When KSnH (space group Ama2) is calculated with N12-SX, the computed minimum direct band gap is 0.966 eV.
When Al4N3P (space group P-43m, no. 215) (at 16 GPa) is calculated with revPBE0 (remark: doubtful), the computed minimum direct band gap is 1.299 eV.
We ran GLLB-SC on ordered PbCdS0.5Se1.5 (space group Pm, no. 6) and found that its computed minimum direct band gap is 1.133 eV.
When BaSn2Te3 (space group P-3m1, no. 164) is calculated with DFT-HSE06, the computed minimum direct band gap is 1.143 eV.
When BAs (boron arsenide) (space group R-3m, no. 166) (in the unit cell of BP) is calculated with LDA (VWN), the computed minimum direct band gap is 2.297 eV. When unstrained BAs (F-43m) is measured, the smallest direct gap is 4.12 eV (298 K, ellipsometry).
We ran HISS on MgPb4Se2Te3 (space group R3m) and found that its computed minimum direct band gap is 1.507 eV and its reciprocal of the direction-averaged inverse hole effective mass is 0.654 m_e.
We ran DFT-HSE06 on BaZnO2 (barium zincate) (space group Cmcm, no. 63) and found that its computed minimum direct band gap is 3.880 eV.
We ran DFT-HSE06 on NaLi2AgI4 (space group I-42m) (-3% uniaxial strain along [110]) and found that its computed minimum direct band gap is 4.159 eV.
When CsBiTe2 (space group R3m, no. 160) is calculated with LDA (VWN), the computed minimum direct band gap is 1.113 eV.
When Cd2HgSeTe2 (space group Imm2, no. 44) is calculated with r2SCAN-L, the computed minimum direct band gap is 0.309 eV.
We ran DFT-r2SCAN on MgSnO3 (magnesium metastannate) (space group Cmcm, no. 63) and found that its computed minimum direct band gap is 2.877 eV.
We ran GW (G0W0 from r2SCAN) on Cs4AuCuAs2 (space group C2/m) and found that its computed minimum direct band gap is 1.801 eV.
We ran PBE0 on MgZnS2 (space group Pmmn) and found that its computed minimum direct band gap is 3.121 eV.
We ran DFT-HSE06 on zinc-blende boron phosphide and found that its computed minimum direct band gap is 4.339 eV. In experiments on BP (F-43m), the smallest direct gap is 4.25 eV (film, photo- and electroreflectance).
We ran HSE06+D3 on Sr2SeI2 (space group P-3m1, no. 164) and found that its computed minimum direct band gap is 4.417 eV.
We ran DFT-HSE06 on HgS (mercuric sulfide) (space group P6_3mc, no. 186) and found that its computed minimum direct band gap is 0.415 eV. As measured, HgS (P3121) has a band gap of 2.1 eV (red form).